compound; space group; case; method; result; observed
sodium bromate (NaBrO3); P2_13; -; vdW-DF3-opt2; volume per atom 15 Å³/atom; volume = 15.09 Å³/atom (diffraction)
Ce3Ga3Ge2O10S3; P-62c; -; HSE06+D3; spin contribution to the Ce magnetic moment 0.94 Bohr magnetons; -
nickel titanium austenite; -; -; PBE; "isotropic shear modulus 29.9 GPa; isotropic Young's modulus 84.6 GPa; aggregate Poisson's ratio 0.412; second-order elastic constant C11 180 GPa; second-order elastic constant C12 151 GPa; second-order elastic constant C13 151 GPa"; "Young's modulus = 83 GPa (austenite), Poisson's ratio = 0.33 (austenite), C11 = 180 GPa (B2), C12 = 150 GPa (B2); TiNi (phase not stated): shear modulus = 27 GPa (parent (austenite) phase)"
sphalerite-type cadmium selenide; -; -; rev-vdW-DF2; "second-order elastic constant C33 58.4 GPa; second-order elastic constant C44 20.7 GPa; second-order elastic constant C66 20.7 GPa"; -
YNiAl2; Cmcm; -; r2SCAN; volume per atom 18 Å³/atom; -
Yb2Ni12P7; P-6; -; PBE+D3; "lattice parameter a 8.959 Å; cell length c 3.598 Å"; a = 9.051, c = 3.658 Å (diffraction)
zircon-type cerium orthovanadate; -; -; PBE0; volume per atom 15 Å³/atom; volume = 14.83 Å³/atom (diffraction)
wurtzite zinc(II) oxide; -; structure from r2SCAN relaxation; B3LYP; calculated energy band gap 2.9 eV; band gap = 3.2 eV (300 K)